crystal & symmetry & case & method & remark & result & experiment \\
\hline
Si$_{6}$Ti$_{2}$V & C222, No. 21 & - & PET-OMat-S (machine-learned potential) & - & arithmetic mean of the Voigt and Reuss shear moduli 111.5 GPa; Young's modulus E in the Hill approximation 268.4 GPa; Poisson's ratio (Hill) 0.203; polycrystalline longitudinal elastic wave velocity v$_{l}$ 8.390 km/s; speed of sound (shear waves, polycrystal) 5.120 km/s; Debye temperature Θ$_{D}$ from the average sound velocity 704.0 K & - \\
8H-SZn & P6$_{3}$mc, No. 186 & +0.8% biaxial strain in the (11-20) plane & Stillinger-Weber (force field) & - & mean atomic volume 19.9 Å³/atom & unstrained SZn (8-layer polytype, P63mc): volume = 19.71 Å³/atom (diffraction) \\
Bi$_{4}$GeTe$_{7}$ & P-3m1, No. 164 & -2.4% uniaxial strain along [11-20], other dimensions held & evGW0@PBEsol & - & calculated minimum vertical band gap 0.705 eV & unstrained Bi4GeTe7 (P-3m1): band gap = 0.21 eV (electrical resistivity) \\
IrTi$_{4}$Zn$_{3}$ & P4/mmm, No. 123 & - & PBEsol & - & mean atomic volume 14.8 Å³/atom & - \\
trirutile-type MgO$_{6}$Ta$_{2}$ & - & +0.8% uniaxial strain along [110] & HSE06 & - & average lateral strain -0.102 % & - \\
CoV$_{5}$ & P4/mmm, No. 123 & - & HSE06 & - & calculated VBM–CBM gap 0.00 eV & - \\
BrCaClH$_{2}$O$_{2}$Sr & Cm, No. 8 & - & DD-r²SCANH & - & calculated VBM–CBM gap 7.87 eV & - \\
NbO$_{4}$Sr$_{2}$ & I4/mmm, No. 139 & +1% uniaxial strain along [110] & HSE06 & - & near-Fermi-level density of states (DOS, window half-width ≈ 0.2 eV) 0.284 states/eV per atom; elastic strain energy 0.515 meV atom⁻¹; stress along the uniaxial loading direction (positive for tension) 1.142 GPa & - \\
O$_{4}$PtSrZn & P2/m, No. 10 & - & r²SCAN+D3(BJ) & - & mean atomic volume 13.6 Å³/atom & - \\
Be$_{2}$Zn & Fd-3m, No. 227 & - & PET-OMat-S (machine-learned potential) & - & mean atomic volume 9.9 Å³/atom & - \\
ordered AuCd$_{0.5}$Zn$_{1.5}$Al$_{0.5}$Ga$_{0.5}$S$_{4}$ & P1, No. 1 & - & HSE06 & - & calculated minimum vertical band gap 2.382 eV & - \\
Al$_{5}$As$_{3}$InSb$_{3}$ & P3m1, No. 156 & -1% biaxial strain in the (11-20) plane & HSE06 & - & relative change in the (11-20) interplanar spacing 0.636 % & - \\
IrSbP & P21/c & -3% biaxial strain in the (001) plane & r²SCAN & - & lattice parameter along the a axis 6.058 angstrom; b 6.006 angstrom; c-axis length 6.323 angstrom; mass per unit volume 10.69 g/cm3; average nearest-neighbor distance 2.378 angstrom; shortest center-to-vertex distance in the P coordination polyhedron 2.315 angstrom & - \\
AlPdRhZn & P4mm, No. 99 & at 6 GPa & rSCAN & - & near-Fermi-level density of states (DOS, window half-width ≈ 0.2 eV) 0.281 states/eV per atom; average band velocity magnitude at E$_{F}$ 6.393 10⁵ m/s & - \\
ordered Hg$_{0.25}$Zn$_{0.75}$Se$_{0.25}$Te$_{0.25}$S$_{0.5}$ & Pmm2, No. 25 & - & RS-DDH & - & calculated VBM–CBM gap 1.00 eV & - \\
K2AgRhF6 & Fm-3m & - & r²SCAN+D3(BJ) & - & mean atomic volume 15.7 Å³/atom & - \\
double perovskite Ba$_{2}$O$_{6}$SbSc & - & +0.75% biaxial strain in the (001) plane & AM05 & - & orientationally averaged electronic relative permittivity ε$_{r}$,∞ 4.550; direction-averaged n(0) 2.133; n$_{e}$ − n$_{o}$ 0.003 & - \\
O$_{2}$Si & Ibam, No. 72 & - & r²SCAN+D4 & - & mean atomic volume 12.6 Å³/atom & O2Si (P3221): volume = 12.55 Å³/atom (diffraction) \\
K3In2I5 & C2/m & - & r²SCAN & - & m$_{h}$* (harmonic average over directions) 1.018 m_0 & - \\
Ga$_{4}$TiV$_{2}$ & I4/mmm, No. 139 & - & PBEsol & - & near-Fermi-level density of states (DOS, window half-width ≈ 0.2 eV) 0.389 states/eV per atom; arithmetic mean of the Voigt and Reuss shear moduli 96.79 GPa; Young's modulus E in the Hill approximation 237.5 GPa; C$_{11}$ 251.5 GPa; C$_{12}$ 123.5 GPa; C$_{13}$ 75.28 GPa & - \\
beta-AuTi$_{3}$ & Pm-3n, No. 223 & - & MACE-MPA-0 (machine-learned potential) & without LO-TO splitting & maximum zone-center phonon frequency (no LO-TO splitting) 293 cm⁻¹ & - \\
AgGaSe$_{4}$Si & I-4, No. 82 & - & PET-OMAD-S (machine-learned potential) & - & arithmetic mean of the Voigt and Reuss shear moduli 17.51 GPa; Young's modulus E in the Hill approximation 45.11 GPa; C$_{11}$ 52.12 GPa; C$_{12}$ 18.56 GPa; C$_{13}$ 32.20 GPa; C$_{33}$ 53.45 GPa & - \\
Ti4CdAg & P4/mmm & - & PBEsol & - & lowest optical-branch frequency at the BZ center (negative for an imaginary mode) 70.60 cm⁻¹; 300 K lattice-scattering resistivity in the basal plane 50.63 uOhm cm; c-axis ρ$_{e}$-ph at room temperature 34.60 uOhm cm; EPC constant λ 0.411; electron mean free path (EMFP) at room temperature 4.838 nm & - \\
FLiO$_{3}$S & C2/m, No. 12 & -0.75% biaxial strain in the (001) plane & rVV10 & without LO-TO splitting & maximum zone-center phonon frequency (no LO-TO splitting) 1264 cm⁻¹ & - \\
GeSi3 & P3m1 & -1.2% biaxial strain in the (0001) plane & LAK & - & elastic strain energy 4.520 meV atom⁻¹; direction-averaged in-plane stress σ$_{ip}$ (positive for tension) -2.892 GPa & - \\
O$_{3}$SrZr & Pnma, No. 62 & +4.5% shear strain between [010] and [100] & optB88-vdW & - & calculated VBM–CBM gap 3.69 eV & - \\
FSSr & C2/m, No. 12 & - & r²SCAN & without LO-TO splitting & maximum zone-center phonon frequency (no LO-TO splitting) 507 cm⁻¹ & - \\
hexagonal-diamond Ge & P6$_{3}$/mmc, No. 194 & - & r²SCAN & - & lattice parameter along the a axis 3.995 angstrom; c-axis length 6.597 angstrom; mass per unit volume 5.290 g/cm3; average nearest-neighbor distance 2.452 angstrom; shortest center-to-vertex distance in the Ge coordination polyhedron 2.452 angstrom; d$_{max}$ from Ge to its first coordination shell 2.468 angstrom & Ge (P63/mmc): a = 3.986, c = 6.577 Å (nanostructure, synchrotron X-ray diffraction); Ge (diamond, Fd-3m): density = 5.3267 g/cm³ (300 K) \\
Hf$_{3}$W$_{2}$ & R-3m, No. 166 & - & HSE06 & - & C$_{33}$ 315.5 GPa; C$_{44}$ 72.62 GPa; Poisson's ratio (Hill) 0.272; polycrystalline longitudinal elastic wave velocity v$_{l}$ 4.242 km/s; speed of sound (shear waves, polycrystal) 2.376 km/s; Debye temperature Θ$_{D}$ from the average sound velocity 292.3 K & - \\
PtScZn & Cmcm, No. 63 & - & PBEsol & - & mean atomic volume 16.7 Å³/atom & - \\
Al4NPAs2 & Pm & - & r²SCAN & - & mass per unit volume 3.391 g/cm3; average nearest-neighbor distance 2.165 angstrom; lattice parameter along the a axis 6.107 angstrom; b 3.732 angstrom; c-axis length 6.504 angstrom; conventional-cell β 90.34 degrees & - \\
CaCuP & P63/mmc & - & SevenNet-l3i5 (machine-learned potential) & - & formation energy per atom -0.88 eV atom⁻¹ & - \\